{"compound": "Li15Pd4", "space_group": "I-43d", "method": "DFT-r2SCAN", "remark": "metallic, and in good metals electrons carry most of the heat", "electronic thermal conductivity from the Wiedemann–Franz law at 300 K [W/mK]": 24, "B/G ratio": 2.22, "speed of longitudinal sound waves [km s⁻¹]": 4.05, "transverse wave speed cT [km s⁻¹]": 2.15, "mean sound velocity vm [km s⁻¹]": 2.40, "ΘD [K]": 286, "minimum phonon thermal conductivity [W/mK]": 0.74}
{"compound": "VWMo2", "space_group": "Fm-3m", "method": "DFT-r2SCAN", "remark": "metallic, and in good metals electrons carry most of the heat", "electronic thermal conductivity from the Wiedemann–Franz law at 300 K [W/mK]": 170, "B/G ratio": 2.32, "speed of longitudinal sound waves [km s⁻¹]": 6.00, "transverse wave speed cT [km s⁻¹]": 3.14, "mean sound velocity vm [km s⁻¹]": 3.51, "ΘD [K]": 423, "minimum phonon thermal conductivity [W/mK]": 1.1}
{"compound": "BaMgPt2Zn", "space_group": "I-4m2", "method": "DFT-r2SCAN", "remark": "metallic, and in good metals electrons carry most of the heat", "electronic thermal conductivity from the Wiedemann–Franz law at 300 K [W/mK]": 41, "B/G ratio": 2.76, "speed of longitudinal sound waves [km s⁻¹]": 3.52, "transverse wave speed cT [km s⁻¹]": 1.74, "mean sound velocity vm [km s⁻¹]": 1.95, "ΘD [K]": 209, "minimum phonon thermal conductivity [W/mK]": 0.50}
{"compound": "BaScSn", "space_group": "P4/nmm", "method": "DFT-r2SCAN", "remark": "metallic, and in good metals electrons carry most of the heat", "electronic thermal conductivity from the Wiedemann–Franz law at 300 K [W/mK]": 9.4, "B/G ratio": 1.61, "speed of longitudinal sound waves [km s⁻¹]": 3.51, "transverse wave speed cT [km s⁻¹]": 2.04, "mean sound velocity vm [km s⁻¹]": 2.27, "ΘD [K]": 207, "minimum phonon thermal conductivity [W/mK]": 0.40}
{"compound": "VRuGa", "space_group": "I4mm", "method": "DFT-r2SCAN", "remark": "metallic, and in good metals electrons carry most of the heat", "electronic thermal conductivity from the Wiedemann–Franz law at 300 K [W/mK]": 30, "B/G ratio": 2.15, "speed of longitudinal sound waves [km s⁻¹]": 6.15, "transverse wave speed cT [km s⁻¹]": 3.30, "mean sound velocity vm [km s⁻¹]": 3.68, "ΘD [K]": 460, "minimum phonon thermal conductivity [W/mK]": 1.2}
{"compound": "Zr4AsN2S", "space_group": "P-6m2", "method": "DFT-r2SCAN", "remark": "metallic, and in good metals electrons carry most of the heat", "electronic thermal conductivity from the Wiedemann–Franz law at 300 K [W/mK]": 19, "B/G ratio": 1.76, "speed of longitudinal sound waves [km s⁻¹]": 6.82, "transverse wave speed cT [km s⁻¹]": 3.88, "mean sound velocity vm [km s⁻¹]": 4.31, "ΘD [K]": 516, "minimum phonon thermal conductivity [W/mK]": 1.3}
{"compound": "Y2Ta2GeSi", "space_group": "P4mm", "method": "DFT-r2SCAN", "remark": "metallic, and in good metals electrons carry most of the heat", "electronic thermal conductivity from the Wiedemann–Franz law at 300 K [W/mK]": 8.6, "B/G ratio": 1.80, "speed of longitudinal sound waves [km s⁻¹]": 4.80, "transverse wave speed cT [km s⁻¹]": 2.71, "mean sound velocity vm [km s⁻¹]": 3.02, "ΘD [K]": 326, "minimum phonon thermal conductivity [W/mK]": 0.75}
{"compound": "MgTi2C", "space_group": "P63/mmc", "method": "DFT-r2SCAN", "remark": "metallic, and in good metals electrons carry most of the heat", "electronic thermal conductivity from the Wiedemann–Franz law at 300 K [W/mK]": 37, "B/G ratio": 2.35, "speed of longitudinal sound waves [km s⁻¹]": 6.75, "transverse wave speed cT [km s⁻¹]": 3.52, "mean sound velocity vm [km s⁻¹]": 3.94, "ΘD [K]": 470, "minimum phonon thermal conductivity [W/mK]": 1.2}
{"compound": "LaTaSi3", "space_group": "P63/mmc", "method": "DFT-r2SCAN", "remark": "metallic, and in good metals electrons carry most of the heat", "electronic thermal conductivity from the Wiedemann–Franz law at 300 K [W/mK]": 15, "B/G ratio": 1.52, "speed of longitudinal sound waves [km s⁻¹]": 5.84, "transverse wave speed cT [km s⁻¹]": 3.46, "mean sound velocity vm [km s⁻¹]": 3.83, "ΘD [K]": 425, "minimum phonon thermal conductivity [W/mK]": 0.98}
{"compound": "Ti3ZnC", "space_group": "Pm-3m", "method": "DFT-r2SCAN", "remark": "metallic, and in good metals electrons carry most of the heat", "electronic thermal conductivity from the Wiedemann–Franz law at 300 K [W/mK]": 23, "B/G ratio": 1.37, "speed of longitudinal sound waves [km s⁻¹]": 7.84, "transverse wave speed cT [km s⁻¹]": 4.77, "mean sound velocity vm [km s⁻¹]": 5.27, "ΘD [K]": 647, "minimum phonon thermal conductivity [W/mK]": 1.6}
{"compound": "MAX-phase Nb2GaC", "method": "DFT-r2SCAN", "remark": "metallic, and in good metals electrons carry most of the heat", "electronic thermal conductivity from the Wiedemann–Franz law at 300 K [W/mK]": 31, "B/G ratio": 1.68, "speed of longitudinal sound waves [km s⁻¹]": 6.63, "transverse wave speed cT [km s⁻¹]": 3.82, "mean sound velocity vm [km s⁻¹]": 4.24, "ΘD [K]": 518, "minimum phonon thermal conductivity [W/mK]": 1.3}
{"compound": "Zr6O2N", "space_group": "Pnnm", "method": "DFT-r2SCAN", "remark": "metallic, and in good metals electrons carry most of the heat", "electronic thermal conductivity from the Wiedemann–Franz law at 300 K [W/mK]": 11, "B/G ratio": 1.61, "speed of longitudinal sound waves [km s⁻¹]": 6.70, "transverse wave speed cT [km s⁻¹]": 3.90, "mean sound velocity vm [km s⁻¹]": 4.33, "ΘD [K]": 511, "minimum phonon thermal conductivity [W/mK]": 1.3}
{"compound": "YPd5Sn", "space_group": "P4/mmm", "method": "DFT-r2SCAN", "remark": "metallic, and in good metals electrons carry most of the heat", "electronic thermal conductivity from the Wiedemann–Franz law at 300 K [W/mK]": 100, "B/G ratio": 2.85, "speed of longitudinal sound waves [km s⁻¹]": 4.50, "transverse wave speed cT [km s⁻¹]": 2.20, "mean sound velocity vm [km s⁻¹]": 2.47, "ΘD [K]": 281, "minimum phonon thermal conductivity [W/mK]": 0.72}
{"compound": "Ta3Ru", "space_group": "Immm", "method": "DFT-r2SCAN", "remark": "metallic, and in good metals electrons carry most of the heat", "electronic thermal conductivity from the Wiedemann–Franz law at 300 K [W/mK]": 66, "B/G ratio": 2.52, "speed of longitudinal sound waves [km s⁻¹]": 4.78, "transverse wave speed cT [km s⁻¹]": 2.43, "mean sound velocity vm [km s⁻¹]": 2.73, "ΘD [K]": 317, "minimum phonon thermal conductivity [W/mK]": 0.82}
{"compound": "Hf3TaAl2C2", "space_group": "P3m1", "method": "DFT-r2SCAN", "remark": "metallic, and in good metals electrons carry most of the heat", "electronic thermal conductivity from the Wiedemann–Franz law at 300 K [W/mK]": 30, "B/G ratio": 1.33, "speed of longitudinal sound waves [km s⁻¹]": 5.53, "transverse wave speed cT [km s⁻¹]": 3.39, "mean sound velocity vm [km s⁻¹]": 3.74, "ΘD [K]": 443, "minimum phonon thermal conductivity [W/mK]": 1.1}
{"compound": "SrMgAgAu", "space_group": "R3m", "method": "DFT-r2SCAN", "remark": "metallic, and in good metals electrons carry most of the heat", "electronic thermal conductivity from the Wiedemann–Franz law at 300 K [W/mK]": 72, "B/G ratio": 2.11, "speed of longitudinal sound waves [km s⁻¹]": 3.24, "transverse wave speed cT [km s⁻¹]": 1.75, "mean sound velocity vm [km s⁻¹]": 1.95, "ΘD [K]": 198, "minimum phonon thermal conductivity [W/mK]": 0.43}
{"compound": "ReB2-type RuB2", "method": "DFT-r2SCAN", "remark": "metallic, and in good metals electrons carry most of the heat", "electronic thermal conductivity from the Wiedemann–Franz law at 300 K [W/mK]": 21, "B/G ratio": 1.64, "speed of longitudinal sound waves [km s⁻¹]": 8.60, "transverse wave speed cT [km s⁻¹]": 4.99, "mean sound velocity vm [km s⁻¹]": 5.54, "ΘD [K]": 797, "minimum phonon thermal conductivity [W/mK]": 2.4, "measured": "RuB2 (orthorhombic layered, puckered boron honeycomb, Pmmn): Debye temperature 720 K (calorimetric, low-temperature heat capacity)"}
{"compound": "BaTl2", "space_group": "P63/mmc", "method": "DFT-r2SCAN", "remark": "metallic, and in good metals electrons carry most of the heat", "electronic thermal conductivity from the Wiedemann–Franz law at 300 K [W/mK]": 19, "B/G ratio": 1.53, "speed of longitudinal sound waves [km s⁻¹]": 2.57, "transverse wave speed cT [km s⁻¹]": 1.52, "mean sound velocity vm [km s⁻¹]": 1.68, "ΘD [K]": 153, "minimum phonon thermal conductivity [W/mK]": 0.29}
{"compound": "LuNi4Sn", "space_group": "F-43m", "method": "DFT-r2SCAN", "remark": "metallic, and in good metals electrons carry most of the heat", "electronic thermal conductivity from the Wiedemann–Franz law at 300 K [W/mK]": 18, "B/G ratio": 2.70, "speed of longitudinal sound waves [km s⁻¹]": 4.74, "transverse wave speed cT [km s⁻¹]": 2.36, "mean sound velocity vm [km s⁻¹]": 2.65, "ΘD [K]": 328, "minimum phonon thermal conductivity [W/mK]": 0.91}
{"compound": "L12 FePt3", "space_group": "Pm-3m", "method": "DFT-r2SCAN", "remark": "metallic, and in good metals electrons carry most of the heat", "electronic thermal conductivity at 300 K from the Wiedemann–Franz law (PBEsol) [W/mK]": 33, "B/G ratio": 2.62, "speed of longitudinal sound waves [km s⁻¹]": 4.56, "transverse wave speed cT [km s⁻¹]": 2.29, "mean sound velocity vm [km s⁻¹]": 2.57, "ΘD [K]": 313, "minimum phonon thermal conductivity [W/mK]": 0.85}
{"compound": "NdRhSi2", "space_group": "Cmcm", "method": "DFT-r2SCAN", "remark": "metallic, and in good metals electrons carry most of the heat", "electronic thermal conductivity from the Wiedemann–Franz law at 300 K [W/mK]": 23, "B/G ratio": 2.50, "speed of longitudinal sound waves [km s⁻¹]": 5.36, "transverse wave speed cT [km s⁻¹]": 2.74, "mean sound velocity vm [km s⁻¹]": 3.07, "ΘD [K]": 345, "minimum phonon thermal conductivity [W/mK]": 0.86}
{"compound": "alpha-ThSi2-type LaSi2", "method": "DFT-r2SCAN", "remark": "metallic, and in good metals electrons carry most of the heat", "electronic thermal conductivity from the Wiedemann–Franz law at 300 K [W/mK]": 32, "B/G ratio": 1.94, "speed of longitudinal sound waves [km s⁻¹]": 5.28, "transverse wave speed cT [km s⁻¹]": 2.92, "mean sound velocity vm [km s⁻¹]": 3.25, "ΘD [K]": 346, "minimum phonon thermal conductivity [W/mK]": 0.79, "measured": "Debye temperature 425 K (ThSi2 type, polycrystal, resistivity, Bloch-Grüneisen fit, 1.2-300 K)"}
{"compound": "Sn3Te", "space_group": "P4/mmm", "method": "r2SCAN+rVV10", "remark": "metallic, and in good metals electrons carry most of the heat", "electronic thermal conductivity at 300 K from the Wiedemann–Franz law (PBEsol) [W/mK]": 42, "B/G ratio": 1.76, "speed of longitudinal sound waves [km s⁻¹]": 3.65, "transverse wave speed cT [km s⁻¹]": 2.08, "mean sound velocity vm [km s⁻¹]": 2.31, "ΘD [K]": 223, "minimum phonon thermal conductivity [W/mK]": 0.46}
{"compound": "ZrNiRuZn", "space_group": "Pmmm", "method": "DFT-r2SCAN", "remark": "metallic, and in good metals electrons carry most of the heat", "electronic thermal conductivity from the Wiedemann–Franz law at 300 K [W/mK]": 48, "B/G ratio": 2.41, "speed of longitudinal sound waves [km s⁻¹]": 5.50, "transverse wave speed cT [km s⁻¹]": 2.84, "mean sound velocity vm [km s⁻¹]": 3.18, "ΘD [K]": 389, "minimum phonon thermal conductivity [W/mK]": 1.0}
{"compound": "Hf2V3Ni", "space_group": "R-3m", "method": "DFT-r2SCAN", "remark": "metallic, and in good metals electrons carry most of the heat", "electronic thermal conductivity from the Wiedemann–Franz law at 300 K [W/mK]": 12, "B/G ratio": 2.42, "speed of longitudinal sound waves [km s⁻¹]": 5.06, "transverse wave speed cT [km s⁻¹]": 2.62, "mean sound velocity vm [km s⁻¹]": 2.93, "ΘD [K]": 350, "minimum phonon thermal conductivity [W/mK]": 0.92}
{"compound": "Ti2WRh", "space_group": "P4/mmm", "method": "DFT-r2SCAN", "remark": "metallic, and in good metals electrons carry most of the heat", "electronic thermal conductivity from the Wiedemann–Franz law at 300 K [W/mK]": 49, "B/G ratio": 2.60, "speed of longitudinal sound waves [km s⁻¹]": 5.48, "transverse wave speed cT [km s⁻¹]": 2.77, "mean sound velocity vm [km s⁻¹]": 3.10, "ΘD [K]": 372, "minimum phonon thermal conductivity [W/mK]": 1.0}
{"compound": "Zr3O", "space_group": "R-3c", "method": "DFT-r2SCAN", "remark": "metallic, and in good metals electrons carry most of the heat", "electronic thermal conductivity from the Wiedemann–Franz law at 300 K [W/mK]": 13, "B/G ratio": 2.19, "speed of longitudinal sound waves [km s⁻¹]": 5.80, "transverse wave speed cT [km s⁻¹]": 3.09, "mean sound velocity vm [km s⁻¹]": 3.45, "ΘD [K]": 392, "minimum phonon thermal conductivity [W/mK]": 0.97}
{"compound": "BiPtSe", "space_group": "P213", "method": "DFT-r2SCAN", "remark": "metallic, and in good metals electrons carry most of the heat", "electronic thermal conductivity from the Wiedemann–Franz law at 300 K [W/mK]": 16, "B/G ratio": 2.83, "speed of longitudinal sound waves [km s⁻¹]": 3.56, "transverse wave speed cT [km s⁻¹]": 1.75, "mean sound velocity vm [km s⁻¹]": 1.96, "ΘD [K]": 205, "minimum phonon thermal conductivity [W/mK]": 0.49}
{"compound": "VFe2Ni", "space_group": "P4/mmm", "method": "DFT-r2SCAN", "remark": "metallic, and in good metals electrons carry most of the heat", "electronic thermal conductivity at 300 K from the Wiedemann–Franz law (PBEsol) [W/mK]": 41, "B/G ratio": 2.14, "speed of longitudinal sound waves [km s⁻¹]": 5.96, "transverse wave speed cT [km s⁻¹]": 3.20, "mean sound velocity vm [km s⁻¹]": 3.57, "ΘD [K]": 469, "minimum phonon thermal conductivity [W/mK]": 1.3}
{"compound": "Ba2Zn2SnSi", "space_group": "P-6m2", "method": "DFT-r2SCAN", "remark": "metallic, and in good metals electrons carry most of the heat", "electronic thermal conductivity at 300 K from the Wiedemann–Franz law (PBEsol) [W/mK]": 12, "B/G ratio": 1.49, "speed of longitudinal sound waves [km s⁻¹]": 3.99, "transverse wave speed cT [km s⁻¹]": 2.37, "mean sound velocity vm [km s⁻¹]": 2.63, "ΘD [K]": 253, "minimum phonon thermal conductivity [W/mK]": 0.51}
{"compound": "Sc3SiC", "space_group": "Pm-3m", "method": "DFT-r2SCAN", "remark": "metallic, and in good metals electrons carry most of the heat", "electronic thermal conductivity at 300 K from the Wiedemann–Franz law (PBEsol) [W/mK]": 27, "B/G ratio": 1.21, "speed of longitudinal sound waves [km s⁻¹]": 8.43, "transverse wave speed cT [km s⁻¹]": 5.29, "mean sound velocity vm [km s⁻¹]": 5.82, "ΘD [K]": 671, "minimum phonon thermal conductivity [W/mK]": 1.6}
{"compound": "BaCuAl3", "space_group": "I4mm", "method": "DFT-r2SCAN", "remark": "metallic, and in good metals electrons carry most of the heat", "electronic thermal conductivity from the Wiedemann–Franz law at 300 K [W/mK]": 32, "B/G ratio": 1.50, "speed of longitudinal sound waves [km s⁻¹]": 5.08, "transverse wave speed cT [km s⁻¹]": 3.02, "mean sound velocity vm [km s⁻¹]": 3.34, "ΘD [K]": 355, "minimum phonon thermal conductivity [W/mK]": 0.79}